Simulation summary

At the PET-OMat-S (machine-learned potential) level, MnRh2Lu (Fm-3m) (on the lattice of MnRh2Ti) shows a polycrystalline longitudinal sound velocity of 5.506 km s⁻¹, a transverse elastic wave velocity in the polycrystal of 2.596 km s⁻¹ and a Debye temperature from elastic constants of 356.9 K.

According to r2SCAN meta-GGA, Ti2TaNbCo8 intermetallic (R3m) (+3% uniaxial strain along [11-20]) has a density of electronic states g(E) within roughly 0.4 eV on either side of the Fermi level of 1.327 states/eV per atom.

At the MACE-MPA-0 (machine-learned potential) level, the lead tin ruthenium oxide Pb3SnRu2O9 (P4/mmm) shows a formation energy per atom of -1.19 eV per atom.

According to DFT (PBE), ordered Hg0.5Cd0.5Te (P-4m2) has a single-crystal elastic constant C44 of 18.41 GPa.

According to r2SCAN+D3(BJ), ScB7N8 (Cm) has a formation energy per atom of -1.24 eV per atom.

At the PET-OMat-S+D3(BJ) (machine-learned potential) level, CdZnNCl (P3m1) (remark: without LO-TO splitting) shows a highest phonon wavenumber at q = 0 (without LO–TO splitting) of 591 cm⁻¹.

At the DFT (PBE) level, ordered Hg0.5Zn0.5Te (P6_3mc) (remark: without LO-TO splitting) shows a highest phonon wavenumber at q = 0 (without LO–TO splitting) of 177 cm⁻¹.

According to DFT (PBEsol), InPS4 (I-4) has an a of 5.639 angstrom, a c lattice constant of 8.964 angstrom, a ρ_calc of 3.192 g cm⁻³, an avg. NN distance r_NN of 2.128 angstrom, a shortest P–X distance (X in the first shell) of 2.056 angstrom and a maximum first-shell bond length around phosphorus of 2.056 angstrom. Measurements on it find a = 5.6, c = 9.02 Å (structure determination) and a density of 3.16 g/cm³ (tetragonal).